[r2SCAN+D3(BJ)] TaMo3Se7Te (space group No. 156), P(Te) defect, 1/4 substitution (remark: doubtful: the cells may differ in a second way, such as a distortion that only some of them made, so their differences needn't come from the stated change): electronic density of states near the Fermi level (within about 0.4 eV) = 0.299 states/eV per atom
[MACE-MPA-0 (machine-learned potential)] Y4Cu3AgSe8 (space group P3m1): G_VRH = 23.09 GPa, Young's modulus (Voigt–Reuss–Hill average) = 61.32 GPa, c11 = 98.14 GPa, c12 = 42.42 GPa, c13 = 36.12 GPa, c33 = 109.1 GPa
[r²SCAN] LaAg2Si2 (space group No. 139): lattice parameter along the a axis = 4.312 Å, length of lattice vector c = 10.64 Å, D_calc = 6.898 g/cc, average nearest-neighbor distance = 2.638 Å, shortest interatomic distance d_min = 2.342 Å [measured: a = 4.295, c = 10.64 Å (diffraction)]
[r²SCAN] YAu2In (space group No. 194), (10-10) slab, 12.2 Å thick film (remark: doubtful): electronic density of states near the Fermi level (within about 0.2 eV) = 0.512 states/eV per atom